Calculated properties

According to MACE-MPA-0 (machine-learned potential), Ru8W (#139) has a C44 of 236.2 GPa, a Hill-averaged Poisson ratio of 0.262, a speed of sound (longitudinal, polycrystalline) of 6.715 km/s, a S-wave velocity of the polycrystalline material of 3.811 km/s and a Debye temperature Θ_D from the average sound velocity of 520.0 K. Experiment gives C9H6AuClN3PS3 (P-1) at ambient pressure a volume of 14.09 Å³/atom (100 K, diffraction). At the PET-OMat-S+D3(BJ) (machine-learned potential) level, C9H6AuClN3PS3 (#2) (at 2 GPa) shows a volume per atom of 12.4 Å³/atom. At the HSE06 hybrid DFT level, ordered GeS0.25Se0.25Te0.5 (#42) shows a computed E_gap of 0.23 eV. At the DFT-LDA level, Co2CrNPd (#123) (remark: doubtful) shows a magnetocrystalline anisotropy energy (positive for an easy axis) of 0.055 meV atom⁻¹, a magnetocrystalline anisotropy energy per unit volume (positive values favor an easy axis) of 0.855 MJ/m³ and a M_orb for the most magnetic atomic species of 0.036 Bohr magnetons. At the r²SCAN-L level, Pd2Se3 (R-3m) (remark: doubtful: it includes the strain energy of another functional's geometry) shows a ΔE_f of -0.26 eV/atom. At the r2SCAN meta-GGA level, Cd2CuGaTe4 (#121) shows a ΔE_f of -0.43 eV/atom. At the r2SCAN meta-GGA level, CaIrNi (#74) shows a ΔE_f of -0.40 eV/atom. According to DFT-LDA, Hg3ZnS4 (Amm2) has a ΔE_f of -0.42 eV/atom. At the DFT (PBEsol) level, Ga2Pt2Sn (#164) shows a bulk modulus B_0 of 136 GPa. At the PET-OMat-S (machine-learned potential) level, Al3Fe5 (#65) shows a min. optical phonon freq. at Γ (imag. as negative) of 109.5 cm⁻¹. At the r2SCAN meta-GGA level, ordered Mg0.5Zn0.375Cd0.125Se (#5) shows a harmonic average of the effective mass of holes over crystal directions of 0.430 m0. At the MACE-MPA-0 (machine-learned potential) level, ordered Mg0.2Zn0.8S0.6Se0.4 (#160) shows a min. optical phonon freq. at Γ (imag. as negative) of 39.69 cm⁻¹. At the r²SCAN-L level, cubic CsPbBr3 (Pm-3m) shows a ΔE_f of -1.55 eV/atom. At the r2SCAN meta-GGA level, Co2CuZr3 (#123) shows a mass per unit volume of 7.739 g/cm3, an average distance from each atom to its closest neighbor of 2.753 angstrom, a unit-cell parameter a of 3.197 angstrom, a c lattice constant of 9.556 angstrom and a mean bond length between the Co site and its 8 nearest neighbours of 2.742 angstrom. According to PET-MAD-S 1.6 (machine-learned potential), GeHf2In4O12 (#1) has a bulk modulus B_0 of 190 GPa. At the r2SCAN meta-GGA level, Pb5Se4Te4Zn3 (#8) (on the lattice of Zn3Hg5Se4Te4) shows a median energy of optical transitions of 2.978 eV. According to r2SCAN meta-GGA, ordered Cs0.5Rb0.5BrCl2 (#166) has an electron effective mass m* of 1.17 m0. At the DFT (PBEsol) level, ordered YP0.2As0.8 (#71) (on the lattice of La5PAs4) shows an electronic density of states near the Fermi level (within about 0.2 eV) of 0.098 states/eV per atom. According to PBEsol+DMFT, spinel MgO4Ti2 (-1.2% biaxial strain in the (111) plane) has a highest long-lived on-site d-electron moment in the paramagnetic (PM) phase of 0.620 Bohr magnetons, a highest instantaneous on-site magnetic moment of the d electrons of 1.435 Bohr magnetons and a mass enhancement factor of 1.751. At the EAM (force field) level, Ni3Pt3Ti2 (#47) shows a min. optical phonon freq. at Γ (imag. as negative) of 91.26 cm⁻¹. According to DFT (PBEsol), PbS3Zn2 (#156) has a volume per atom of 23.2 Å³/atom. At the PBEsol+DMFT level, oP10-B4Fe shows a highest long-lived on-site d-electron moment in the paramagnetic (PM) phase of 0.162 Bohr magnetons, a highest instantaneous on-site magnetic moment of the d electrons of 1.597 Bohr magnetons and a mass enhancement factor of 1.173. At the DFT-LDA level, GaMgPt (#187) shows a ΔE_f of -0.65 eV/atom. According to PET-OMat-S (machine-learned potential), HgZnTe2 (P3m1) has a volume per atom of 33.2 Å³/atom. At the r²SCAN+D3(BJ) level, ZrSc2Pt3Cd3 (Amm2) shows a ΔE_f of -0.80 eV/atom. According to rVV10, C6H10BrNO2 (P-1) has a volume per atom of 9.3 Å³/atom. At the HSE06 hybrid DFT level, Pt2Si (#139) shows an electronic density of states near the Fermi level (within about 0.2 eV) of 0.205 states/eV per atom and a mean Fermi velocity ⟨v_F⟩ of 12.60 10⁵ m/s. At the HSE06 hybrid DFT level, MgPd2SrZn (#119) (remark: without LO-TO splitting) shows a highest phonon wavenumber at q = 0 (without LO–TO splitting) of 249 cm⁻¹. At the PBEsol0 level, ordered Cs0.5K0.5Te0.5Se0.5 (#156) (+2.4% uniaxial strain along [11-20], other dimensions held) shows a computed E_gap of 2.10 eV. According to HSE06 hybrid DFT, F8Ge2Zr (#12) (+1% uniaxial strain along [010], other dimensions held) has a computed E_g^dir of 5.726 eV. At the DFT (PBEsol) level, ordered Sn0.4Ge0.3Si0.3 (#44) (-4.5% biaxial strain in the (001) plane) shows an electronic density of states near the Fermi level (within about 0.2 eV) of 0.166 states/eV per atom, a ΔE vs. the undeformed cell of 35.35 meV atom⁻¹ and a mean biaxial stress (tension positive) of -4.627 GPa. At the r2SCAN meta-GGA level, CrCsS2 (#71) (spins alternating (001) planes) shows an electronic density of states near the Fermi level (within about 0.4 eV) of 0.419 states/eV per atom, a largest local spin magnetic moment μ_spin of 3.014 Bohr magnetons and an energy referenced to the state obtained from a ferromagnetic (FM) initial guess of 2.17 meV per Cr atom.